First-principles data

r2SCAN run on AlGaSe₅ (aluminum gallium selenide) in #82, under 0.5 GPa pressure finished: volume per atom = 24.8 Å³/atom
PBEsol run on Sr4SnS5 in R-3m finished: ΔHf = -1.84 eV/atom
HISS run on AuCd₂InSe₄ (gold cadmium indium selenide) in #8 finished: volume per atom = 28.0 Å³/atom
r2SCANh run on CsRbCaBr4 in I4mm finished: theoretical Eg = 5.51 eV
PBEsol run on La₃YB₄S₁₂ in #6 finished: εs = 13.4
AM05 run on TaMo2 in Cmmm finished: DOS near EF (about ±0.2 eV) = 0.495 states/eV per atom
PBEsol+D3(BJ) run on Be₂Pb₂P₃Sb in #5 finished: DOS near EF (about ±0.2 eV) = 0.070 states/eV per atom
r2SCAN run on Na₂LiTaSSe₃ in #8 finished: maximum phonon frequency at Γ (simulation cell) = 434.6 cm^-1, E_mix (ref. Li₃TaSSe₃ and Na₃TaSSe₃, both R3m) = -3.277 meV/atom
r2SCAN run on Ce₃CrN (cerium chromium nitride) in #221, lattice fixed to that of Ce₃AlN finished: net spin moment = 1.31 μ_B/atom
MACE-MPA-0 (machine-learned potential) run on PbSn₂ZnSe₂S₂ in #8 finished: bulk modulus K = 25 GPa
r2SCAN+rVV10 run on C49 ZrSi₂ finished: volume per atom = 16.7 Å³/atom; vs expt.: volume 16.71 Å³/atom (diffraction)
PBEsol run on LaInTe₂ (lanthanum indium telluride) in #160 finished: elastic Debye temperature θD = 149.9 K